* rock-salt lanthanum monoselenide: PBEsol mean atomic volume 27.3 A^3/atom [experiment: volume = 27.82 Å³/atom (diffraction)]
* cubic magnesia (space group Fm-3m), +2% equibiaxial strain in (110): rigid-ion Morse (force field) mean atomic volume 9.8 A^3/atom [experiment: unstrained MgO (Fm-3m): volume = 9.35 Å³/atom (300 K, diffraction)]
* tetragonal CdZnSe2 (space group P-4m2): PBEsol enthalpy of formation -0.60 eV/atom
* rock-salt sodium bromide, at 0.5 GPa: GW (G0W0@PBE) theoretical lowest direct band-gap energy E_dir 6.647 eV [experiment: NaBr (Fm-3m) at ambient pressure: band gap = 7.1 eV]
* trigonal AlB2N2P (space group P3m1), under biaxial strain of +1.5% in the (0001) plane, other dimensions fixed: PET-OMat-S (machine-learned potential) E_strained − E_unstrained 6.025 meV atom⁻¹, average in-plane normal stress (+ tensile, − compressive) 6.471 GPa
* hexagonal WNbC2 (space group P-6m2): PBEsol ρλ perpendicular to the c-axis 8.385 10⁻¹⁶ Ω m², (ρλ)_c 21.57 10⁻¹⁶ Ω m²
* normal spinel dimagnesium titanate (space group Fd-3m): PBEsol mean atomic volume 10.5 A^3/atom
* Sn3Si5 (space group P-4m2): HSE06@PBE theoretical lowest direct band-gap energy E_dir 0.702 eV